In the lab, unstrained BaSi2 (P6/mmm) shows a volume of 26.87 Å³/atom (diffraction). We ran AM05 on BaSi₂ (P6/mmm) (+1% uniaxial strain along [11-20]) and found that its volume is 24.4 Å³/atom.